Crystal & Space group & Case & lab value & Functional & Remark & Result \\
\hline
Ir2BeGa & Fm-3m & - & - & r²SCAN & - & formation energy from the elements -0.53 eV atom⁻¹ \\
tetragonal Li$_4$TiS$_4$ & I-42m & - & - & r²SCAN & - & magnetization M 0.00 μB/atom \\
orthorhombic Ga$_{10}$Ge$_2$O$_{19}$ & Cmc2$_1$ & - & - & HSE & - & mean atomic volume 12.3 Å^3/atom \\
rhombohedral CsHf$_2$Sb$_3$O$_{12}$ & R-3c & - & - & r²SCAN & - & crystallographic density D$_x$ 5.31 g/cc; formation energy with respect to competing phases 160 meV per atom; cohesion energy 5.24 eV atom⁻¹ \\
tetragonal Hf$_3$Ge$_2$ & P4/mbm & - & - & r2SCAN+rVV10 & - & elongation of the Wulff shape 1.01; flatness of the crystal's equilibrium form 1; Wulff area fraction of the main facet family 54 %; ⟨γ⟩_Wulff 2.18 J m⁻²; E$_{form}$ (5 nm NP) -0.473 eV atom⁻¹; equilibrium morphology sphericity 0.96 \\
trigonal FeAl$_{15}$Ge$_{16}$O$_{48}$ & P312 & - & - & HSE & - & theoretical VBM–CBM gap 3.79 eV \\
orthorhombic Li$_3$Zn$_2$Ga$_9$ & Immm & - & - & r²SCAN & - & shear modulus G 31 GPa; E-modulus 78 GPa \\
orthorhombic HfTa$_2$B$_4$ & Immm & - & - & r²SCAN & - & formation energy from the elements -0.95 eV atom⁻¹ \\
hexagonal triazidoheptazine (0001) surface & P6$_3$/m & - & - & r2SCAN+rVV10 & - & surface energy σ 0.14 J m⁻² \\
orthorhombic germanium monosulfide & Cmcm & - & - & the study of doping limits (r2SCAN+rVV10, against HSE06's band edges) & - & p-type doping limit above the VBM -1.05 eV \\
tetragonal Ta$_5$Ga$_3$ (0 0 1) surface & I4/mcm & - & - & r²SCAN & - & workfunction 4.06 eV \\
monoclinic Si$_{31}$O$_{60}$(AsO$_4$) & C2 & - & - & r²SCAN & - & crystallographic density D$_x$ 2.37 g/cc; formation energy with respect to competing phases 25 meV per atom; cohesion energy 6.37 eV atom⁻¹ \\
monoclinic Cd$_3$TeSe$_2$ & Cc & - & - & r2SCAN+rVV10 & - & mean atomic volume 30.3 Å^3/atom \\
FeGa4 & Im-3m & - & - & r²SCAN & - & energy cost of the most favourable interchange of two atoms of different species 2.91 eV \\
CrIr2Zn & P4/mmm & (103) surface & - & r²SCAN & - & workfunction 4.64 eV \\
orthorhombic Hf$_2$Sn & Pnma & - & - & r²SCAN & - & magnetization M 0.00 μB/atom \\
tetragonal Ag$_2$ZnSiTe$_4$ & I-4 & - & - & HSE & - & theoretical minimum direct band gap 1.56 eV; theoretical fundamental gap including spin–orbit effects 1.34 eV \\
orthorhombic BeGeN$_2$ & Pna2$_1$ & - & BeGeN2 (Pmc21): band gap = 4.9 eV (powder, diffuse reflectance) & G0W0 from r2SCAN & - & theoretical E$_g$ (G0W0) 5.56 eV \\
tetragonal Hf$_8$C$_3$N$_5$ (1 1 0) surface & I4/mmm & - & - & r²SCAN & - & adsorption energy of intact H$_2$ (r²SCAN) -0.15 eV \\
scheelite-type strontium molybdate (0 0 1) surface & I4$_1$/a & - & - & r2SCAN+rVV10 & - & electron affinity χ from a semilocal functional 3.43 eV; semilocal ionization energy 7.50 eV \\
monoclinic PbMg$_8$Hg$_7$O$_{16}$ & C2/m & - & - & B3LYP & - & mean atomic volume 14.1 Å^3/atom \\
Sm2MnRhO6 & P-1 & - & - & HSE & 4f levels left out & theoretical minimum direct band gap 2.17 eV \\
monoclinic Ag$_2$TeS$_3$ (0 2 1) surface & Cc & - & - & r2SCAN+rVV10 & - & surface energy σ 0.40 J m⁻² \\
rhombohedral YFe$_2$Al & R-3m & elements: metals & - & r²SCAN & - & energy cost of the most favourable interchange of two atoms of different species 0.32 eV \\